Computed values

| formula | space group | case | method | remark | result | expt. |
|---|---|---|---|---|---|---|
| Ba2SnTiO6 | P4/mmm, tetragonal | biaxial ε∥ = +0.8%, (001) plane | PET-OMAD-S (machine-learned potential) | - | volume 13.4 Å³/atom | - |
| Heusler Cu2NiSn | - | - | PBEsol | - | volume 13.3 Å³/atom | volume = 13.26 Å³/atom (diffraction) |
| GeScSbSe2Te2 | I-4m2 | -2.4% uniaxial strain along [001] | r2SCAN | - | calculated band gap 0.00 eV | - |
| CdI2-type VCl2 | P-3m1 | - | LDA | not the ground state | volume 19.4 Å³/atom | - |